SevenNet-l3i5 (machine-learned potential) run on tetragonal Ba-Mn-Pd compound BaMnPd2 in P4/mmm (remark: without LO-TO splitting) finished: top optical phonon = 178 cm-1
PET-OMat-S (machine-learned potential) run on orthorhombic Ga4PAs2Sb in Pmm2 (remark: without LO-TO splitting) finished: top optical phonon = 332 cm-1
PET-MAD-S 1.6 (machine-learned potential) run on orthorhombic Hf2Ti3SiCN3 in Imm2 (remark: without LO-TO splitting) finished: top optical phonon = 642 cm-1
PBE+D3(BJ) run on 2H-WSe2 in P63/mmc, -3.6% uniaxial strain along [0001], other dimensions held (remark: without LO-TO splitting) finished: top optical phonon = 310 cm-1; vs expt.: unstrained WSe2 (P63/mmc): highest zone-centre phonon = 310 cm⁻¹ (resonant Raman scattering)
PET-OMat-S (machine-learned potential) run on orthorhombic HfSiO4 in Cmmm (remark: without LO-TO splitting) finished: top optical phonon = 832 cm-1; vs expt.: HfSiO4 (I41/amd): highest zone-centre phonon = 1022 cm⁻¹ (powder, Raman spectroscopy)
PET-OMat-S+D3(BJ) (machine-learned potential) run on 1T-HfSe2, +4.5% shear strain between [11-20] and [0001] (remark: without LO-TO splitting) finished: top optical phonon = 220 cm-1
PET-MAD-S 1.6 (machine-learned potential) run on galena (PbS) in Fm-3m (remark: without LO-TO splitting) finished: top optical phonon = 72 cm-1; vs expt.: highest zone-centre phonon = 65.04 cm⁻¹ (300 K, zone-centre TO phonon)
PET-OMat-S (machine-learned potential) run on hcp Zn, +2% uniaxial strain along [0001], other dimensions held (remark: without LO-TO splitting) finished: top optical phonon = 153 cm-1; vs expt.: unstrained Zn (hcp, P63/mmc): highest zone-centre phonon = 4.57 THz (80 K, Γ3+ mode)
PET-OMat-S (machine-learned potential) run on wurtzite InP in P63mc, +4.5% uniaxial strain along [0001], other dimensions held (remark: without LO-TO splitting) finished: top optical phonon = 285 cm-1; vs expt.: InP (F-43m): highest zone-centre phonon = 304 cm⁻¹ (at room temperature, by Raman scattering, on a single crystal)
r2SCAN run on monoclinic palladium phosphide (PdP2) in C2/c, +1.5% biaxial strain in the (001) plane (remark: without LO-TO splitting) finished: top optical phonon = 454 cm-1
PBEsol run on CsCl-type ScRu, +3% uniaxial strain along [110] (remark: without LO-TO splitting) finished: top optical phonon = 226 cm-1
BLYP run on tetragonal cadmium oxide (CdO) in P42/mnm (remark: without LO-TO splitting) finished: top optical phonon = 481 cm-1; vs expt.: CdO (rocksalt, Fm-3m): highest zone-centre phonon = 262 cm⁻¹ (infrared measurements)
EAM (force field) run on tetragonal Ni-Pt-Ag-Au compound NiPtAg2Au4 in P4/mmm (remark: without LO-TO splitting) finished: top optical phonon = 177 cm-1
PET-OMAD-S+D3(BJ) (machine-learned potential) run on Cd2SbNbAs4 in Pmm2 (remark: without LO-TO splitting) finished: top optical phonon = 306 cm-1
PBEsol run on rutile TiO2, -1% biaxial strain in the (001) plane (remark: without LO-TO splitting) finished: top optical phonon = 814 cm-1; vs expt.: unstrained TiO2 (rutile, P42/mnm): highest zone-centre phonon = 24.78 THz (B2g mode, Raman scattering)
PET-OMat-S (machine-learned potential) run on orthorhombic Nb-Cr-Ga compound Nb3Cr3Ga2 in Pmm2 (remark: without LO-TO splitting) finished: top optical phonon = 302 cm-1
PET-OMat-S (machine-learned potential) run on rhombohedral chromium nickel titanium oxide (CrNiTi2O6) in R3 (remark: not the ground state; without LO-TO splitting) finished: top optical phonon = 668 cm-1
rev-vdW-DF2 run on hexagonal La-Ga compound LaGa2 in P6/mmm (remark: without LO-TO splitting) finished: top optical phonon = 247 cm-1
MACE-MPA-0 (machine-learned potential) run on hexagonal Li-Cu-Sn compound LiCuSn in P63/mmc (remark: without LO-TO splitting) finished: top optical phonon = 322 cm-1
PBEsol run on In2AlSbAs2 in Imm2 (remark: without LO-TO splitting) finished: top optical phonon = 336 cm-1
PBEsol run on orthorhombic nickel silicide (NiSi) in Pmmn, +2.4% uniaxial strain along [010], other dimensions held (remark: without LO-TO splitting) finished: top optical phonon = 407 cm-1; vs expt.: NiSi (Pnma): highest zone-centre phonon = 398 cm⁻¹ (film, Raman scattering at room temperature)
PBEsol run on trigonal strontium barium fluoride (SrBa2F6) in P-3m1 (remark: without LO-TO splitting) finished: top optical phonon = 319 cm-1
LDA run on tetragonal sodium silver selenide (NaAgSe) in P4/nmm, +1.5% biaxial strain in the (001) plane (remark: without LO-TO splitting) finished: top optical phonon = 182 cm-1
PBEsol run on tetragonal silver thallium iodide (AgTlI2) in I4/mcm, +1% biaxial strain in the (001) plane (remark: without LO-TO splitting) finished: top optical phonon = 136 cm-1